Simulation summary

crystal  space group  system  method  result  expt.
MgBeHg4S6  Cm  -  PET-MAD-S 1.6 (machine-learned potential)  volume 23 Å³ per atom  -
C6H2F4O2  P21/c  -  r2SCANh  calculated smallest direct gap 4.104 eV  -
C9Fe3O9Te2  P-1  -  r2SCAN+rVV10  lattice constant a 6.853 Å; lattice constant b 9.169 Å; lattice constant c 12.90 Å; density 2.986 g/cm³; mean distance to the nearest neighbour 1.345 Å; shortest distance from Fe to its first shell of neighbours 1.736 Å  a = 6.947 Å (crystal structure determination, on the paper's own axes)
Si7C5Ge2  R3m  pressure: 2 GPa  hybrid DFT (HSE06)  density of states within about 0.4 eV of the Fermi level 0.145 states/eV per atom  -